tetragonal CsAuI₃ perovskite (I4/mmm, tetragonal) by r2SCAN+rVV10 -> volume per atom 40.5 A^3/atom; vs measured: volume 41.49 Å³/atom (297 K, diffraction)
hexagonal lanthanum nickel manganite (La₂NiMnO₆) (P6₃/mmc, hexagonal) by r2SCAN+rVV10 -> net magnetic moment μ 0.00 μ_B/atom; vs measured: La2NiMnO6 (P21/c): saturation moment per atom 0.439 μB (polycrystal, 5 K, magnetization up to 5 T)
hexagonal LiRhSi (P6₃/mmc, hexagonal) by r2SCAN -> net magnetic moment μ 0.00 μ_B/atom
orthorhombic Ti₃MoSi₈ (C222, orthorhombic) by r2SCAN -> formation enthalpy -0.50 eV atom⁻¹
CdFe2S4 (I-42m) by r2SCAN -> net magnetic moment μ 0.00 μ_B/atom
orthorhombic Rb₄N₅(N₃)I₂ (Pmm2, orthorhombic) by r2SCAN+rVV10 -> volume per atom 24.9 A^3/atom
Mn2Au (C2/c) by r2SCAN -> maximum local magnetic moment 4.03 Bohr magnetons, saturation magnetic polarisation Js 0.01 T, magnitude of the spin polarisation P at the Fermi energy 6 %, energetic preference for ferromagnetism over the lowest-lying alternative ordering -248 meV per magnetic atom; vs measured: Mn2Au (I4/mmm): ordered moment 4.56 μB (single crystal, for Mn, 295 K, single-crystal neutron diffraction)
orthorhombic strontium selenogallate (SrGa₂Se₄) (Cccm, orthorhombic) by HSEsol -> calculated smallest direct gap 2.85 eV, crystal density 4.92 g/cc, decomposition energy (negative if stable) -61 meV atom⁻¹